crystal, space group, case, theory, remark, result, observed
Cr1 Ir3 Rh2, Amm2, -, MACE-MPA-0 (machine-learned potential), -, bulk modulus 314 GPa, -
Mg2PbZnTe4, Pm, -, evGW0@r²SCAN, -, onset of strong absorption (10 per μm) 2.844 eV; reflectance at 589 nm 23.94 %; refractive index at 589 nm 2.916; extinction coefficient at 589 nm 0.000; refractive index at 193 nm 1.939; extinction coefficient at 193 nm 2.094, -
Fe3Al2Si, P-3m1, +1% biaxial strain in the (0001) plane, r²SCAN+SOC, -, magnetic moment 0.18 μB per atom, -
C6H6BFO2, P21/c, +1% biaxial strain in the (010) plane, r²SCAN+D3(BJ), -, volume 9.4 Å³ per atom, "unstrained C6H6BFO2 (P21/c): volume = 9.74 Å³/atom (100 K, diffraction)"
Gd2 In1 Zn2, P4/mbm, with the lattice vectors of Gd2Cu2In, r²SCAN, -, density of states within about 0.2 eV of the Fermi level 0.534 states/eV per atom; spin polarisation near the Fermi level 0.45 %; largest spin moment on one atom 7.294 μB, -
In2 Pd1 Y6, P-62m, shear strain of +3.6% between the [1-100] and [11-20] directions, MACE-MPA-0 (machine-learned potential), -, energy relative to the unstrained cell 2.088 meV/atom; shear stress 0.644 GPa, -
AgAlSe2 (silver aluminium selenide), Amm2, -, r²SCAN+D3(BJ), doubtful: it includes the strain energy of another functional's geometry, formation energy -0.56 eV per atom, -
Cr1 Hf2 Mn1, Fm-3m, "-3% strain along the [111] axis, no transverse cell relaxation", r²SCAN+SOC, -, computed band gap 0.00 eV, -